DFT results

Li4Rh2CdPb [R3m]
functional: PBEsol
volumetric mass density: 7.426 g cm⁻³
average distance from each atom to its closest neighbor: 2.676 Å
unit-cell edge length a: 4.441 Å
cell parameter along the c axis: 21.73 Å
Cd-site bond length averaged over the 8 nearest neighbours: 2.707 Å

double perovskite Ba2ScNbO6
functional: rev-vdW-DF2
average volume per atom: 14.2 A^3/atom

monoclinic ordered Cs1.5K0.5AgSb [Pm]
functional: PET-OMat-S (machine-learned potential)
B0: 13 GPa

tetragonal La3In4Ge [I4/mcm], ε_biax = +1.5% in the (110) plane
functional: PBEsol
average volume per atom: 27.6 A^3/atom

CdHgSe2 [P3m1]
functional: Stillinger-Weber (force field)
average volume per atom: 27.9 A^3/atom

NbMoCo [Ima2]
functional: PET-OMat-S (machine-learned potential)
average volume per atom: 14.8 A^3/atom

trigonal In2AlSb3 [P3m1]
functional: PBEsol
average volume per atom: 32.8 A^3/atom

orthorhombic SnHfSi2O8 [Imm2], +1.6% (001) biaxial strain, out-of-plane dimension fixed
functional: r2SCAN
hole effective mass mh* harmonically averaged over directions: 1.702 m_e
mean in-plane stress σ∥ (positive = tensile): 6.745 GPa

monoclinic ordered Sc0.75Ga0.25N [C2/m], at 6 GPa
functional: PBE
calculated energy gap: 0.59 eV

cubic WO3
functional: PBE
enthalpy of formation: -2.13 eV per atom
observed: formation enthalpy -843 kJ/mol (ReO3 type)

tetragonal Cd7Si [P4/mmm], +1% strain along the [001] axis, no transverse cell relaxation
functional: PW91
density of states within about 0.2 eV of the Fermi energy: 0.349 states/eV per atom

trigonal CdCuO2 [P3m1], +2.4% strain along the [0001] axis, no transverse cell relaxation
functional: LDA
net magnetization: 0.00 μB per atom

monoclinic HfVTe4 [P2/m]
functional: rev-vdW-DF2
average volume per atom: 27.4 A^3/atom

tetragonal La3Ti2N3O4 [I-4m2]
functional: SevenNet-l3i5 (machine-learned potential)
average volume per atom: 13.5 A^3/atom

tetragonal Tl2Ba2CuO6 [I4/mmm]
functional: LDA+U
calculated energy gap: 0.00 eV

cubic GeSb [Pm-3m]
functional: PBEsol
enthalpy of formation: 0.24 eV per atom

rhombohedral Fe2CoNi [R3m]
functional: PBE
enthalpy of formation: 0.05 eV per atom

trigonal CsAu3O2 [P-3m1]
functional: PBE
average volume per atom: 28.8 A^3/atom

HfNbSeSTe2, nanosheet
functional: PBEsol
unit-cell edge length a: 7.182 Å
b-axis length: 12.47 Å
average distance from each atom to its closest neighbor: 2.623 Å
vertical distance between the top and bottom atoms: 3.841 Å
smallest first-neighbour distance of hafnium: 2.511 Å
distance from Hf to its farthest first-shell neighbor: 2.840 Å

α′-Ag3In [Pm-3m], uniaxially strained by +3% along [001]
functional: MACE-MPA-0 (machine-learned potential)
average volume per atom: 19.1 A^3/atom
observed: unstrained Ag3In (Pm-3m): volume 17.79 Å³/atom (diffraction)

KLiCrCl6 [F-43m]
functional: PBEsol
volumetric mass density: 2.499 g cm⁻³
average distance from each atom to its closest neighbor: 2.500 Å
unit-cell edge length a: 9.382 Å
Cr-site bond length averaged over the 6 nearest neighbours: 2.266 Å

wurtzite ZnS, +2% (0001) biaxial strain, out-of-plane dimension fixed
functional: PBEsol+D3(BJ)
calculated smallest direct gap: 1.940 eV
observed: unstrained ZnS (2H, P63mc): band gap 3.91 eV (2 K, gap at Gamma)

rhombohedral K4ZnP2 [R-3m], +4.5% (0001) biaxial strain, out-of-plane dimension fixed
functional: B3LYP
calculated smallest direct gap: 1.965 eV

rhombohedral SbFeO3 [R3m]
functional: r2SCAN
average electron effective mass: 2.77 m_e